Calculated properties

boron antimonide(1 1 0) surface (F-43m, cubic), slab thickness = 3.7 Å by r2SCAN+rVV10 → calculated band gap 1.0 eV
TaNbAl6 (C2/m), (010) surface, 3.8 Å film by DFT (PBE) → calculated band gap 0.0 eV
GeSiO4 (Pmn21), (100) surface, 8.3 Å film by HSE06@PBE → calculated band gap 3.0 eV
Cd4HgS5 (R3m) by DFT (r2SCAN) → calculated band gap 0.9 eV
GaS (R-3m) by PBEsol+D3(BJ) → calculated band gap 1.3 eV; vs measured: GaS (3-layer polytype, R-3m): band gap = 2.55 eV (film, room-temperature photoluminescence)
zinc blende Si0.5Ge0.5 by PBE0@PBE → calculated band gap 1.7 eV; vs measured: Si0.5Ge0.5 (alloy, amorphous): optical gap = 1.43 eV (film, hydrogenated a-Si,Ge:H, about 50 at.% Ge, magnetron sputtered, Tauc plot)
Ti3TaNi2Al6 (P2/m), (100) surface, 6.7 Å film by DFT (PBEsol) → calculated band gap 0.0 eV
rosiaite-type calcium metaantimonate(11-20) surface, slab thickness = 5.3 Å by DFT (PBE) → calculated band gap 1.8 eV; vs measured: bulk CaSb2O6 (layered structure, P-31m): band gap = 3.6 eV
low cristobalite (silica), (0 0 1) surface, slab thickness = 8.6 Å by hybrid DFT (HSE06) → calculated band gap 5.4 eV; vs measured: bulk SiO2 (hexagonal, P3121): band gap = 8.9 eV (direct)
rock salt lead(II) sulfide(1 1 0) surface, slab thickness = 18.8 Å by hybrid DFT (HSE06) → calculated band gap 0.5 eV; vs measured: bulk PbS (NaCl type, Fm-3m): band gap = 0.42 eV (300 K, direct)
Ba2ZrTiO6 (Fm-3m) by PBE0 → calculated band gap 4.5 eV; vs measured: Ba2ZrTiO6 (alloy, Pm-3m): band gap = 3.3 eV (diffuse reflectance)
α-quartz germania(0001) surface, slab thickness = 9.4 Å by MS2 → calculated band gap 3.5 eV; vs measured: bulk GeO2 (hexagonal, quartz type, P3121): band gap = 6.6 eV
paraelectric lithium tantalate by WC → calculated band gap 3.2 eV; vs measured: LiTaO3 (R3c): band gap = 4.7 eV
Janus SnSSe (P3m1, trigonal), ultrathin sheet, 3 monolayers by PBE0@PBE → calculated band gap 2.0 eV; vs measured: SnSSe (alloy, P-3m1): band gap = 1.59 eV (nanostructure, diffuse reflectance)
hcp yttrium(0001) surface (P63/mmc, hexagonal), slab thickness = 13.9 Å by WC → calculated band gap 0.0 eV; vs measured: bulk Y (α, P63/mmc): band gap = 0 eV (a metal, no gap)
Sr2CN2Cl2(0 1 0) surface (C2/m, monoclinic), slab thickness = 6.3 Å by DFT (PBEsol) → calculated band gap 3.1 eV
Ga6TeSe3S2 (Cm, monoclinic), ultrathin sheet, 3 monolayers by PBE+D3(BJ) → calculated band gap 1.1 eV
T′-phase lanthanum cuprate(1 0 0) surface, slab thickness = 5.9 Å by optB88-vdW → calculated band gap 0.0 eV
chalcopyrite silver thiogallate(1 1 0) surface, slab thickness = 12.0 Å by DFT (r2SCAN) → calculated band gap 2.1 eV; vs measured: bulk AgGaS2 (I-42d): band gap = 2.7 eV (300 K, thermal gap)
aluminum diboride (P6/mmm, hexagonal) by DFT-LDA → calculated band gap 0.0 eV
CuAl2(10-10) surface (P-3m1, trigonal), slab thickness = 12.3 Å by DFT (r2SCAN) → calculated band gap 0.0 eV; vs measured: bulk CuAl2 (CuAl2 type, I4/mcm): band gap = 0 eV (a metal, no gap)
AlGa2InS6 (R3, rhombohedral) by PBE0@PBE → calculated band gap 2.5 eV
Hg4Zn4S4TeSe3 (P3m1, trigonal) by hybrid DFT (HSE06) → calculated band gap 1.0 eV
TaPbS2 (P63/mmc), (11-20) surface, 8.4 Å film by DFT (PBEsol) → calculated band gap 0.0 eV; vs measured: bulk TaPbS2 (P63/mmc): band gap = 0 eV (a metal, no gap)